HSE gives Ga6As3P2Sb [Cm] (+3% uniaxial strain along [001]) an E_onset (α = 10 μm⁻¹) of 1.772 eV, an optical reflectivity at a wavelength of 589 nm of 41.39 %, an index of refraction at 193 nm of 1.377 and an absorption index k at 193 nm of 2.769.
rVV10 predicts that triclinic Pb4H6Cl10Si4 [P-1, No. 2] has an average volume per atom of 25 Å³ per atom.
BEEF-vdW gives SrCa3Cu4 [P3m1] an electronic density of states near the Fermi level (within about 0.2 eV) of 0.557 states/eV per atom.
HSE12s predicts that tetragonal MnPt3Ni4 [P4/mmm, No. 123] (remark: not the ground state) has a magnetic moment per atom of 1.2 Bohr magnetons per atom.
optB86b-vdW gives tetragonal MgGeAs2 [I-42d, No. 122] a calculated energy band gap of 0.7 eV.
HSE gives orthorhombic BaMgF4 [Cmcm, No. 63] (+3% uniaxial deformation along [010]) a calculated energy band gap of 9.0 eV. Experimentally, unstrained BaMgF4 (Cmc21) has an optical gap of 9.5 eV (absorption onset from transmission and excitation spectra).
r²SCAN gives rhombohedral Sc4Pt3In [R-3m, No. 166] a single-crystal elastic constant C33 of 189.4 GPa, a single-crystal elastic constant C44 of 26.16 GPa, a Hill-averaged Poisson ratio of 0.374, a longitudinal wave speed cL in a polycrystal of 4.197 km/s, a polycrystalline transverse sound velocity of 1.884 km/s and a ΘD (elastic) of 238.0 K.
HSE predicts that monoclinic Lu2SSe2 [C2/m, No. 12] (ordered, space group C2/m) has an average volume per atom of 27 Å³ per atom.